formula & space group & system & experiment & functional & remark & result \\
\hline
ordered HfSn0.5Si0.5O4 & #119 & point defect B_Si, 1 in 4 & - & mBJ & - & calculated largest energy gap near the Fermi level 4.318 eV; calculated gap between the highest occupied and lowest unoccupied levels 0.205 eV \\
ordered Mo0.5W0.5Se2 & #187 & - & Mo0.5W0.5Se2 (monolayer, P63/mmc): optical gap = 1.65 eV (monolayer, 12 K, photoluminescence) & PBE+D3(BJ) & - & calculated largest energy gap near the Fermi level 0.783 eV; calculated gap between the highest occupied and lowest unoccupied levels 0.783 eV \\
O5 Sc1 Si1 Y1 & #5 & - & - & DFT (PBEsol) & - & calculated largest energy gap near the Fermi level 4.619 eV; calculated gap between the highest occupied and lowest unoccupied levels 4.619 eV \\
ordered Al0.75Ga0.25P & #215 & - & - & HSE06@PBE & - & calculated largest energy gap near the Fermi level 2.346 eV; calculated gap between the highest occupied and lowest unoccupied levels 2.346 eV \\
Al1 H3 & #227 & neutral point defect Vac_Al, 64-atom cell & undoped Al1 H3 (R-3c): optical gap = 3.72 eV (powder, UV-vis diffuse reflectance absorption edge) & DFT (PBE) & - & calculated largest energy gap near the Fermi level 2.050 eV; calculated gap between the highest occupied and lowest unoccupied levels 0.000 eV \\
zinc-blende GaN & #216 & neutral point defect Vac_N, 32-atom cell & undoped GaN (zincblende, F-43m): band gap = 3.27 eV (direct) & DFT (PBE) & - & calculated largest energy gap near the Fermi level 2.282 eV; calculated gap between the highest occupied and lowest unoccupied levels 0.000 eV \\
ordered Cd0.25Mg0.75F2 & #12 & point defect O_F (site 3 of 3), 6.25% O & - & HSE06@PBE & doubtful & calculated largest energy gap near the Fermi level 3.757 eV \\
1T-HfSe2 & - & - & band gap = 1.1 eV & r2SCAN+rVV10 & - & calculated largest energy gap near the Fermi level 0.579 eV; calculated gap between the highest occupied and lowest unoccupied levels 0.579 eV \\